Computed values

ordered Sc0.25Ga0.5Al0.25N in P-42m
functional: hybrid DFT (HSE06)
calculated minimum direct band gap: 4.205 eV

Ni3Ag3In2 in R3m, under 20 GPa
functional: PET-OMat-S (machine-learned potential)
average volume per atom: 14.0 Å3/atom

InSe (indium monoselenide), isolated sheet
functional: SCAN
E_vac − E_CBM: 4.26 eV

ordered W0.5Mo0.5O3 in Amm2
functional: DFT-PBEsol
average electron effective mass: 0.45 m₀

Hf2ZrMoN4 in P3m1, +2% isotropic strain within the (0001) plane
functional: DFT-PBEsol
a: 3.101 angstrom
c lattice constant: 11.22 angstrom
theoretical density: 10.66 g cm⁻³
nearest-neighbor distance averaged over all atoms: 2.246 angstrom
shortest Mo nearest-neighbour distance: 2.219 angstrom
first-shell Mo bond distance (max.): 2.282 angstrom

CoCu in P-6m2, +2% [11-20] uniaxial strain
functional: WC
total magnetic moment per atom: 0.77 μB/atom

InS (indium monosulfide) in C2/m, +1% isotropic strain within the (001) plane
functional: revPBE+D3(BJ)
remark: without LO-TO splitting
highest optical phonon frequency at Γ: 293 1/cm
observed: unstrained InS (Pnnm): highest zone-centre phonon 317.6 cm⁻¹ (single crystal, 300 K, Raman scattering)

SC16 gallium arsenide
functional: PET-OMat-S+D3(BJ) (machine-learned potential)
average volume per atom: 21.0 Å3/atom
observed: GaAs (F-43m): volume 22.59 Å³/atom (diffraction)

VMoN2 in P-3m1, -3% isotropic strain within the (0001) plane
functional: CHGNet 0.3.0 (machine-learned potential)
remark: without LO-TO splitting
highest optical phonon frequency at Γ: 592 1/cm

MnFeSiO4 in P212121
functional: PBE+U
a: 4.934 angstrom
length of lattice vector b: 6.252 angstrom
c lattice constant: 10.61 angstrom

LiNbO3-type ZnGeO3 in R3c, +2% biaxial strain in the (0001) plane, other dimensions held
functional: PBE+D3
strain energy per atom: 11.64 meV/atom
direction-averaged in-plane stress σip (positive for tension): 8.904 GPa

ordered W0.75Mo0.25O3 in P4, -3% (001) biaxial strain, out-of-plane dimension fixed
functional: DFT-PBE
remark: without LO-TO splitting
highest optical phonon frequency at Γ: 1042 1/cm

WSnS4 in P-3m1
functional: vdW-DF-cx
calculated E_gap: 0.00 eV

Zr3TiO6Te2 in Pm
functional: DFT (r2SCAN)
average first-shell bond length around the Te site: 2.843 angstrom

TiNi2AuZn2 in P4mm, -1.6% isotropic strain within the (100) plane
functional: PET-OMAD-S (machine-learned potential)
strain energy per atom: -0.303 meV/atom
direction-averaged in-plane stress σip (positive for tension): 0.240 GPa

ordered Sc0.25In0.25Ga0.5N in Pm, +4.5% [100] uniaxial strain
functional: DFT-PBE
strain energy per atom: 15.10 meV/atom
uniaxial stress (tension positive): 8.218 GPa